| crystal | symmetry | functional | result | experiment |
|---|---|---|---|---|
| SrY2Te4 | Pnma | HSE | calculated least direct gap 1.45 eV; calculated band gap with spin-orbit coupling 1.24 eV | - |
| Ir2BaS4 | P21/m | HSE | calculated least direct gap 2.28 eV | - |
| GaSCl | R3m | HSE | calculated least direct gap 3.92 eV | - |
| In3CdSbTe4 | Pa-3 | HSE | calculated least direct gap 1.19 eV | - |
| InYTe2 | P63/mmc | HSE | calculated least direct gap 1.57 eV; calculated band gap with spin-orbit coupling 0.42 eV | - |
| AlNbN2 | P63mc | HSE | calculated least direct gap 1.80 eV; calculated band gap with spin-orbit coupling 1.17 eV | - |
| Sc6Ba4O13 | Iba2 | HSE | calculated least direct gap 4.86 eV; calculated band gap with spin-orbit coupling 4.86 eV | - |
| palmierite-type V2Sr3O8 | - | HSE | calculated least direct gap 5.47 eV; calculated band gap with spin-orbit coupling 5.29 eV | optical gap = 3.85 eV (rhombohedral, fundamental absorption boundary, optical absorption), band gap = 3.45 eV (powder, 295 K, UV-visible diffuse reflectance) |
| K2CuGaS3 | C2/m | r2SCANh | calculated least direct gap 3.57 eV; calculated band gap with spin-orbit coupling 3.41 eV; density 2.73 g/cm³; energy above competing phases 39 meV/atom | - |
| NbNaO3 | Pnma | HSE | calculated least direct gap 3.45 eV | NbNaO3 (Pbcm): smallest direct gap = 4.45 eV (295 K, spectroscopic ellipsometry) |
| MgTe | F-43m | HSE06+D3 | calculated least direct gap 3.52 eV; calculated band gap with spin-orbit coupling 3.20 eV; density 3.93 g/cm³; energy above competing phases 68 meV/atom | band gap = 3.5 eV (quoted in the Experimental column of Table 1), band gap = 3.6 eV; MgTe (wurtzite, P63mc): density = 3.85 g/cm³ |
| MgMoO3 | P-1 | r2SCANh | calculated least direct gap 0.91 eV; calculated band gap with spin-orbit coupling 0.90 eV; density 5.41 g/cm³; energy above competing phases 118 meV/atom | - |
| CsAgSiTe3 | Cmcm | HSEsol | calculated least direct gap 1.86 eV; density 4.76 g/cm³; energy above competing phases 22 meV/atom | - |
| BiSb3O6 | P-1 | HSE | calculated least direct gap 3.19 eV | - |
| Be2HgTe3 | Cc | HSE | calculated least direct gap 2.29 eV; calculated band gap with spin-orbit coupling 1.82 eV | - |
| ScY3O6 | Ibca | HSE | calculated least direct gap 5.85 eV | - |
| K2MgSn | Cmcm | r²SCAN | calculated least direct gap 0.24 eV | - |
| TiScCs2O3N | P21/m | HSE | calculated least direct gap 3.52 eV | - |
| Ti3La2O9 | Cm | HSE | calculated least direct gap 3.68 eV | - |
| CuBSe2 | P-4m2 | HSE | calculated least direct gap 1.39 eV | - |
| NaLaBiScO6 | Pc | HSE | calculated least direct gap 3.73 eV | - |
| OsC2O2IBr | Cc | HSE | calculated least direct gap 3.31 eV; calculated band gap with spin-orbit coupling 2.88 eV | - |
| TiMgCu2Sr2S6 | P21/c | HSE | calculated least direct gap 1.34 eV; calculated band gap with spin-orbit coupling 1.11 eV | - |
| Cd2B2O5 | P-1 | HSE | calculated least direct gap 4.38 eV; calculated band gap with spin-orbit coupling 4.35 eV | - |